{"formula": "BaHf4Se8", "sg": "R-3m", "xc": "r2SCAN", "total magnetic moment per atom [μB per atom]": 0.00}
{"formula": "CsP5", "sg": "Pmc21", "xc": "r²SCAN+rVV10", "total magnetic moment per atom [μB per atom]": 0.00}
{"formula": "CuAu-ordered GaAlAs2", "sg": "P-4m2", "xc": "G0W0 from r²SCAN (with r²SCAN's spin-orbit coupling added)", "theoretical G0W0+SOC direct band gap [eV]": 2.11, "theoretical G0W0+SOC direct–fundamental gap difference [eV]": 0.08}
{"formula": "CaFeO(AsO4)", "sg": "C2/c", "case": "(100) slab", "xc": "r²SCAN+U", "specific surface energy [J/m^2]": 0.44}
{"formula": "Ta3GaC2", "sg": "P63/mmc", "case": "no spin", "xc": "r2SCAN", "volume per atom [Å3/atom]": 13.1}
{"formula": "Sn3Sb4", "sg": "R-3m", "xc": "r²SCAN+rVV10", "G-modulus [GPa]": 30, "Young's modulus of elasticity [GPa]": 73}
{"formula": "CrSn15Te16", "sg": "Im-3m", "xc": "r²SCAN+rVV10", "volume per atom [Å3/atom]": 31.1}
{"formula": "AgMg2AlTe4", "sg": "I-42m", "case": "(102) slab", "xc": "r²SCAN+rVV10", "ionisation energy [eV]": 5.63}
{"formula": "Cu2MoO4", "sg": "Fddd", "case": "(001) slab", "xc": "r2SCAN", "specific surface energy [J/m^2]": 0.21}
{"formula": "Si2Te", "sg": "Cmcm", "xc": "r²SCAN+D4", "G-modulus [GPa]": 21, "Young's modulus of elasticity [GPa]": 52}
{"formula": "FeGeSi30", "sg": "P1", "xc": "evGW0", "theoretical VBM–CBM gap [eV]": 0.95}
{"formula": "Zr3ON", "sg": "R-3", "case": "neutral N vacancy, N-rich", "xc": "r2SCAN", "defect formation enthalpy ΔH_f [eV]": 3.66}
{"formula": "HfNbB4", "sg": "Immm", "case": "(011) slab", "xc": "r²SCAN+rVV10", "specific surface energy [J/m^2]": 2.74}
{"formula": "CoAs2O6", "sg": "P-31m", "case": "(10-12) surface", "xc": "r²SCAN+rVV10", "remark": "about 1.1 eV less on a face of like energy", "EA (semi-local DFT) [eV]": 4.99, "semi-local DFT ionization potential (IP) [eV]": 6.84}
{"formula": "Ti6GaGe", "sg": "P-6m2", "xc": "r2SCAN", "ΔH_f [eV per atom]": -0.40}
{"formula": "dicalcium ruthenate", "sg": "Pbca", "xc": "HSE06", "volume per atom [Å3/atom]": 12.7, "expt.": "volume 12.69 Å³/atom (diffraction)"}
{"formula": "La5Ge4", "sg": "Pnma", "xc": "r²SCAN+rVV10", "G-modulus [GPa]": 28, "Young's modulus of elasticity [GPa]": 73}
{"formula": "Sc4HfN4", "sg": "R-3m", "xc": "LDA", "volume per atom [Å3/atom]": 12.3}
{"formula": "KAgSe", "sg": "P4/nmm", "xc": "HSE06", "theoretical VBM–CBM gap [eV]": 1.37}
{"formula": "Pd2CuAl", "sg": "Fm-3m", "case": "point defect V_{Al}^0, Al-rich", "xc": "r2SCAN", "defect formation enthalpy ΔH_f [eV]": 2.64}
{"formula": "Er2RhAl4Ge2", "sg": "I4/mmm", "xc": "r2SCAN", "ΔH_f [eV per atom]": -0.82}
{"formula": "HfGeS3", "sg": "Pnma", "case": "point defect Ga_{Hf}", "xc": "the study of a defect (r²SCAN+rVV10, against HSE06's band edges, with one trapped carrier's self-interaction removed)", "defect formation energy at mid-gap under the most favorable growth conditions [eV]": 1.02}
{"formula": "Ti8C5", "sg": "R-3m", "case": "(01-12) surface", "xc": "r2SCAN", "specific surface energy [J/m^2]": 2.08}
{"formula": "AgBiOS", "sg": "P4/nmm", "xc": "r²SCAN+rVV10", "G-modulus [GPa]": 38, "Young's modulus of elasticity [GPa]": 101}